DFT results

beta-silicon carbide / SCAN / mean atomic volume 10.4 Å^3/atom [lab value: volume = 10.35 Å³/atom (diffraction)]
TiNbCN (No. 156) / DFT (LDA) (remark: doubtful: it includes the strain energy of another functional's geometry) / E_form -1.03 eV atom⁻¹
silver tantalate (No. 167) / DFT (PBE) / mean atomic volume 12.5 Å^3/atom [lab value: AgTaO3 (R3c): volume = 12.10 Å³/atom (diffraction)]
Sc4N3F3 (No. 5), uniaxial strain ∥ [100]: +1% / DFT (PBE) / m_e* 1.87 m0
GeSc2Se2Te2 (I-4m2), +2% biaxial strain in the (001) plane / DFT (r2SCAN) / lattice constant a 5.899 Å / lattice parameter c 10.91 Å / crystal density 5.036 g/cm^3 / mean NN distance 2.762 Å / smallest first-neighbour distance of tellurium 2.853 Å / longest Te–neighbour distance in the first coordination sphere 2.952 Å
strontium lead tin oxide SrPbSn2O6 (No. 25) / DFT (PBEsol) / elastic-constant Debye temperature T_D 444.0 K
HfZrTi2O8 (P-4m2), -1.6% biaxial strain in the (110) plane / DFT (PBEsol) (remark: without LO-TO splitting) / highest optical phonon frequency at Γ 687 cm⁻¹
tungsten molybdenum nitride WMoN2 (No. 44) / DFT (PBE) / longest N–neighbour distance in the first coordination sphere 2.246 Å
fluorite-type CoSi2 (Fm-3m) / DFT (r2SCAN) / density of states at the Fermi level 0.321 states/eV per atom / average band velocity magnitude at E_F 7.950 10⁵ m/s / Hill shear modulus 78.13 GPa / VRH Young's modulus 207.0 GPa / second-order elastic constant C11 267.7 GPa / second-order elastic constant C12 161.7 GPa [lab value: Young's modulus = 160 GPa, C11 = 225 GPa (single crystal, 298 K, ultrasonic), C12 = 138 GPa (single crystal, 298 K, ultrasonic)]
Ru-Ni-Cu compound RuNiCu (No. 156) / SevenNet-0 (machine-learned potential) (remark: without LO-TO splitting) / highest optical phonon frequency at Γ 260 cm⁻¹
zinc silicon nitride (No. 166), under +1.8% shear between [0001] and [11-20] / GLLB-SC / m_e* 0.42 m0
Ag-In-Sn compound Ag3In4Sn (No. 6), uniaxially strained by +2% along [001], zero transverse strain / DFT (PBEsol) / mean NN distance 2.864 Å / smallest first-neighbour distance of indium 2.785 Å / longest In–neighbour distance in the first coordination sphere 3.781 Å
SiGe7 (No. 156) / DFT (PBEsol) / E_form 0.02 eV atom⁻¹
TiMoS2Te2 (P-6m2), +0.5% biaxial strain in the (0001) plane / rev-vdW-DF2 / calculated E_gap 0.00 eV
MnHfCaSrO6 (No. 47) / DFT (PBE) / largest on-site spin moment 2.666 Bohr magnetons
SiPb (No. 186) / DFT (PBE) / structural energy difference relative to the I-4m2 form -95.62 meV atom⁻¹
indium gallium antimonide InGaSb2 (No. 156) / DFT (PBEsol) / E_form -0.07 eV atom⁻¹
rutile germanium dioxide / DFT (PBE) / m_e* 0.21 m0
Sn2GeSeTe2 (No. 164) / DFT (PBE) / E_form -0.26 eV atom⁻¹
Ni-Cu compound Ni2Cu3 (No. 12), +1.5% biaxial (100) strain at constant perpendicular cell length / EAM (force field) / E(ε) − E(0) 5.508 meV atom⁻¹ / half-trace of the in-plane stress tensor (compression negative) 4.896 GPa
zinc niobium selenide ZnNb2Se6 (No. 136), at a pressure of 2 GPa / DFT (PBE) / lattice constant a 6.150 Å / lattice parameter c 11.06 Å / crystal density 5.757 g/cm^3 / mean NN distance 2.542 Å / smallest first-neighbour distance of zinc 2.522 Å / longest Zn–neighbour distance in the first coordination sphere 2.609 Å
Ga4Se3S (No. 156) / PBEsol+D3 / E_form -0.64 eV atom⁻¹
Mn-Pt-Pd compound Mn5Pt2Pd3 (No. 10), +1.2% biaxial strain parallel to (010) / DFT (PBE) / lattice constant a 6.955 Å / b-axis lattice constant 2.944 Å / lattice parameter c 7.545 Å / crystal density 10.64 g/cm^3 / mean NN distance 2.717 Å / smallest first-neighbour distance of platinum 2.710 Å
magnesium zinc tin oxide MgZnSn2O6 (No. 146), +0.75% biaxial strain parallel to (0001) / r²SCAN+D3(BJ) / m_e* 0.26 m0